DFT results

Within vdW-DF-cx, Ti2SnC MAX phase (P63/mmc) is found to have a formation energy per atom of -0.82 eV/atom. Within optB88-vdW, P$_{2}$Pd$_{3}$S$_{8}$ (P$\bar{3}$m1, #164) is found to have a formation energy per atom of -0.32 eV/atom. Within PBE0, Mn$_{4}$Nb$_{2}$O$_{9}$ (P$\bar{3}$c1, #165) is found to have an optical permittivity ε$_{opt}$ of 4.53. Within HSE06+D3, BaSm2CuO5 (Pnma) is found to have a formation energy per atom of -2.86 eV/atom. 3R-Cl$_{2}$Zr was studied in HSE06+D3, where its a equals 3.345 Å and its c-axis lattice parameter equals 18.903 Å. In the lab, it shows a = 3.382, c = 19.38 Å (diffraction). Within DFT-r2SCAN, sigma-Ta2Al (P42/mnm) is found to have a formation energy per atom of -0.30 eV/atom. When it is measured, the formation enthalpy is -34.2 kJ/mol (298 K, Knudsen effusion mass spectrometry). Within PBE0, alpha-MnS is found to have a formation energy per atom of -1.19 eV/atom. In experiments on it, the formation enthalpy is -49 kcal/mol (alabandite, 298 K). vacancy-ordered double perovskite Cs2SnBr6 (Fm-3m) was studied in optB88-vdW, where its a equals 10.838 Å. When it is measured, a = 10.77 Å (powder, diffraction).